Zr5FeAs3 (P63/mcm) was studied in PBE, where its lattice constant a equals 8.253 Å and its lattice constant c equals 5.614 Å.
Hf3NbO8 (C222, no. 21) was studied in PBEsol, where its formation energy equals -3.33 eV/atom.
Within PET-MAD-S 1.6 (machine-learned potential), Ga2ScB3N6 (Cm, no. 8) is found to have a volume of 9.0 Å³/atom.
Within PBE, L10 iron palladium is found to have a volume of 13.8 Å³/atom.
Within GFN1-xTB (tight binding), InAlPAs (P3m1) (-0.5% biaxial strain in the (0001) plane) (remark: without LO-TO splitting) is found to have a highest zone-center phonon frequency of 412 cm-1.
GeBiSbTe4 (R3m, no. 160) ((0001)-plane biaxial strain: -1%) was studied in rev-vdW-DF2, where its strain normal to the (0001) plane equals 1.085 %.
ScMgS2I (I-4m2, no. 119) was studied in PBEsol, where its hole mass (harmonic mean over directions) equals 1.030 m_e, its shear modulus (Hill average) equals 13.96 GPa, its Young's modulus (Hill average) equals 38.48 GPa, its elastic constant C11 equals 60.58 GPa and its elastic constant C12 equals 43.22 GPa.
Bi2OSI2 (P-4m2) was studied in r2SCAN+D4, where its lowest optical phonon at the zone centre (negative if imaginary) equals -101.5 cm⁻¹.
ordered Y5Ge1.5Si1.5 (P-62m, no. 189) was studied in MACE-MPA-0 (machine-learned potential), where its formation energy equals -0.78 eV/atom.
SnSiGe2 (Cm) (Cm order with 44% unlike pairs) was studied in RPBE (remark: doubtful: it includes the strain energy of another functional's geometry), where its energy relative to the Cm order with 61% unlike pairs equals 15.59 meV/atom.
SnAl2SrO6 (R32, no. 155) (at p = 12 GPa) was studied in CHGNet 0.3.0 (machine-learned potential), where its volume equals 10.1 Å³/atom.
Within Stillinger-Weber (force field), ordered Hg0.5Zn0.5S0.5Te0.5 (R3m, no. 160) (remark: without LO-TO splitting) is found to have a highest zone-center phonon frequency of 406 cm-1.
Within LDA, ordered W0.5Mo0.5S2 (P-6m2, no. 187) is found to have a lowest optical phonon at the zone centre (negative if imaginary) of 32.19 cm⁻¹.
Within PET-MAD-S 1.6 (machine-learned potential), Ti2Si2MoC5 (R3m) (remark: without LO-TO splitting) is found to have a highest zone-center phonon frequency of 879 cm-1.
Within HSE06@PBE, a sheet of Bi2Se3 is found to have an electron affinity of 4.82 eV.
Within LDA, tin tetrafluoride (I4/mmm, no. 139) (+1.6% equibiaxial strain in (001), other strain components zero) is found to have a mean electron effective mass of 0.55 m_e.
Within SevenNet-0 (machine-learned potential), ordered Mg2Ge0.5Sn0.5O4 (P3m1, no. 156) is found to have an elastic constant C44 of 36.47 GPa.
Within PBE, V2HfMoSe8 (Cmmm) is found to have a density of 6.153 g/cm³, a mean distance to the nearest neighbour of 2.494 Å, a lattice constant a of 8.705 Å, a lattice constant b of 8.810 Å, a lattice constant c of 7.094 Å and a mean distance from the Se site to its 3 nearest neighbours of 2.544 Å.
Within PBEsol, In2Ga2AlP5 (Cm) is found to have a hole mass (harmonic mean over directions) of 0.217 m_e.
When GaN (P63mc) is measured, the bulk modulus is 210 GPa (hexagonal, Voigt average of measured single-crystal stiffnesses). Within r2SCAN+D3(BJ), gallium(III) nitride is found to have a bulk modulus of 201 GPa.
TiTaNb2Ru8 (R3m) was studied in PBEsol, where its formation energy equals -0.05 eV/atom.
Experimentally, unstrained HfO2 (monoclinic, P21/c) has a band gap of 5.8 eV. monoclinic HfO2 (P21/c) (-0.5% biaxial strain in the (010) plane) was studied in PBE, where its calculated band gap equals 4.15 eV.
Hg3SSeTe (P3m1, no. 156) was studied in PET-MAD-S 1.6 (machine-learned potential), where its lowest optical phonon at the zone centre (negative if imaginary) equals 17.52 cm⁻¹.
Within optB88-vdW, Zr2CS2 (I4/mmm, no. 139) is found to have a calculated band gap of 0.00 eV.
Within PBE, SnSiO4 (F-43m) is found to have a lowest optical phonon at the zone centre (negative if imaginary) of -126.5 cm⁻¹.
ordered GeZr0.5Ti0.5O3 (P4/mmm, no. 123) (at p = 2 GPa) was studied in PBE, where its volume equals 12.8 Å³/atom.
As measured, unstrained ZrSiS (P4/nmm) has a volume of 16.95 Å³/atom (diffraction). Within PBE, zirconium silicon sulfide (P4/nmm, no. 129) (uniaxially strained by +0.8% along [100]) is found to have a volume of 17.2 Å³/atom.
Ca4P2O (I4/mmm) (+3.38% shear strain between [001] and [110]) was studied in PBEsol, where its mean distance to the nearest neighbour equals 2.507 Å, its shortest distance from Ca to its first shell of neighbours equals 2.229 Å and its longest distance from Ca to its first shell of neighbours equals 2.846 Å.
Within HSE06@PBE, WGeO4 (Pnna, no. 52) ((010)-plane biaxial strain: -0.5%) is found to have a calculated band gap of 2.26 eV.
Na4BN2Cl (P4/mmm) was studied in PBEsol, where its calculated band gap equals 1.14 eV.
TaTiGe2Si2 (F222, no. 22) was studied in PW91, where its formation energy equals -0.37 eV/atom.
Measurements on CsCl (Pm-3m) find a band gap of 8.3 eV (CsCl type, mostly low-temperature values). Within PBEsol, B2 cesium chloride is found to have a calculated band gap of 4.82 eV.